First-principles data

Zn2MgO3 (space group Cmc21) by HSE06 => computed min. direct gap 3.41 eV, mass density 4.73 g/cm3, energy above the convex hull of competing phases 25 meV/atom; vs measured: Zn2MgO3 (alloy, P63mc): band gap 3.99 eV (film, optical transmission)
RhB (space group P63/mmc), (10-11) surface by r2SCAN => surface formation energy 2.0 J m⁻²
Ru6Tl4O19 (space group R3) by r2SCAN => magnetic moment 0.0 Bohr magnetons per atom
NiB7 (space group Imma) by a learned potential, on a structure that the potential relaxed and DFT didn't => MLIP-relaxed volume (no DFT relaxation) 7.45 Å³ per atom, formation energy from a machine-learning potential on its own relaxed structure without DFT relaxation 0.107 eV per atom, MLIP energy above competing phases (MLIP-relaxed structure, no DFT relaxation) 167 meV/atom
GaIn5Rh3Te (space group Fmm2) by r2SCAN => E_ads(O) from r2SCAN 0.36 eV, *CO adsorption energy ΔE from r2SCAN -1.72 eV, difference in adsorption energy (O minus CO) at the r2SCAN level 2.07 eV
ZrInAgF8 (space group P-1) by QSGW with the vertex => bandgap Eg (QSGW + vertex) 8.01 eV, minimum direct band gap from QSGW with vertex corrections 8.03 eV
PbAl3Au2 (space group P4/nmm) by r2SCAN => cell volume per atom 20 Å³ per atom
VBeLiO4 (space group I-4) by r²SCAN+U => cell volume per atom 11 Å³ per atom
Mg3Ti4GeO12 (space group R-3), (0001) surface by r2SCAN => surface formation energy 0.0 J m⁻²
ZrZnLi2O4 (space group I-4m2) by r2SCAN => computed band-gap energy 2.8 eV
Cs12As4Se11 (space group P1) by HSE06+D3 => computed band-gap energy 1.6 eV
CaLi2C3 (space group I4/mmm) by r2SCAN => magnetic moment 0.0 Bohr magnetons per atom